{"formula": "Tl3BS4", "sg": "C2", "xc": "r2SCAN shifted to the HSE06 gap + spin-orbit coupling", "refractive index n along [010] at λ = 589 nm": 3.64, "589 nm refractive index along an indicatrix axis inclined at 33° to a": 3.74, "refractive index (589 nm, 13° from c)": 3.99}
{"formula": "monoclinic BiMgS₂Br", "sg": "No. 12", "xc": "r2SCAN shifted to the HSE06 gap", "refractive index (589 nm, 36° from c)": 2.59, "589 nm refractive index along an indicatrix axis inclined at 37° to a": 2.84, "refractive index n along [010] at λ = 589 nm": 2.89}
{"formula": "rhombohedral K₄ZnAs₂", "sg": "No. 166", "xc": "r2SCAN+rVV10 shifted to the HSE06 gap", "refractive index for 589 nm light polarised normal to the c axis": 2.42, "c-axis refractive index at 589 nm": 3.23}
{"formula": "Sn2O3", "sg": "R-3", "xc": "r2SCAN+rVV10 shifted to the HSE06 gap", "refractive index for 589 nm light polarised normal to the c axis": 2.21, "c-axis refractive index at 589 nm": 2.11}
{"formula": "trigonal BaLa₅Cr₅TiO₁₈", "sg": "No. 143", "xc": "r2SCAN+U shifted to the HSE06 gap", "refractive index for 589 nm light polarised normal to the c axis": 2.28, "c-axis refractive index at 589 nm": 2.25}
{"formula": "Rb2Tl2PbCl6", "sg": "C2/m", "xc": "r2SCAN shifted to the HSE06 gap + spin-orbit coupling", "refractive index (589 nm, 33° from c)": 1.90, "589 nm refractive index along an indicatrix axis inclined at 53° to a": 1.95, "refractive index n along [010] at λ = 589 nm": 1.96}
{"formula": "rhombohedral Ba₃Gd₄O₉", "sg": "No. 155", "xc": "r2SCAN shifted to the HSE06 gap", "refractive index for 589 nm light polarised normal to the c axis": 2.00, "c-axis refractive index at 589 nm": 2.01}
{"formula": "triclinic Na₄TeO₅", "sg": "No. 2", "xc": "r2SCAN shifted to the HSE06 gap", "refractive index for 589 nm light polarised at an angle of 35° to the b-axis": 1.70, "589 nm refractive index along an indicatrix axis inclined at 43° to a": 1.73, "refractive index (589 nm, 18° from c)": 1.74}
{"formula": "orthorhombic KHfF₅", "sg": "No. 71", "xc": "r2SCAN shifted to the HSE06 gap", "index of refraction for a-polarized light (589 nm)": 1.36, "refractive index n along [010] at λ = 589 nm": 1.39, "c-axis refractive index at 589 nm": 1.40}
{"formula": "orthorhombic GaS", "sg": "No. 58", "xc": "r2SCAN shifted to the HSE06 gap", "index of refraction for a-polarized light (589 nm)": 2.65, "refractive index n along [010] at λ = 589 nm": 2.78, "c-axis refractive index at 589 nm": 2.62, "experiment": "GaS (P63/mmc): refractive index = 2.715 (at 633 nm); GaS (beta, hexagonal layered, P63/mmc): refractive index = 2.65 (single crystal, at 1000 nm, in the basal plane, 300 K, optical transmission and reflection)"}
{"formula": "rhombohedral Cu₄Zr₇S₁₆", "sg": "No. 160", "xc": "r2SCAN shifted to the HSE06 gap", "refractive index for 589 nm light polarised normal to the c axis": 3.63, "c-axis refractive index at 589 nm": 3.54}
{"formula": "orthorhombic Cs₄Pu₃O₁₀", "sg": "No. 38", "xc": "r2SCAN shifted to the HSE06 gap", "index of refraction for a-polarized light (589 nm)": 2.49, "refractive index n along [010] at λ = 589 nm": 2.47, "c-axis refractive index at 589 nm": 2.31}